Simulation summary

crystal; symmetry; system; measured; method; remark; result
PdSiGe2P2; P1; -; -; BEEF-vdW; -; formation energy -0.1 eV/atom
CaZrIr2; P4/mmm; (110) surface, 9.1 Å film; -; r2SCAN+SOC; -; work function 3.7 eV
D024 TiPt₃; P6₃/mmc; substitutional gold impurity at the platinum site (site 1 of 2), x_Au = 8.33%; -; HISS; -; density of states within about 0.4 eV of the Fermi level 0.282 states/eV per atom
alpha-NaVO₃; -; substitutional nitrogen impurity at the oxygen site (2-fold site), 1/24 substitution; undoped NaVO3 (C2/c): band gap 3.1 eV (powder, 295 K, diffuse reflectance); HISS; -; "computed widest gap near the Fermi level 3.177 eV; computed gap between filled and empty levels 3.177 eV; net spin moment of the cell 1 μB; largest spin moment on one atom 0.677 μB"
intermetallic LaCu₂; -; (110) film, approximately 13 Å thick, with Ge on the outermost Cu sites; -; DFT-HSE06; -; computed band gap 0.0 eV
HfNiGe2; P4/nmm; neutral Ge interstitial, 32-atom cell; -; HISS; -; density of states within about 0.4 eV of the Fermi level 0.398 states/eV per atom
calcium tungsten oxide CaWO₄; I4₁/a; substitutional tellurium impurity at the calcium site, 1/8 substitution; -; DFT-PBEsol; doubtful: two programs disagree under PBEsol; substitution energy 8.6 eV
intermetallic Nb₂CoRuAl; C2/c; -; -; PET-OMat-S (machine-learned potential); -; "transverse speed of sound in a polycrystal 2.417 km/s; elastic Debye temperature 325.3 K"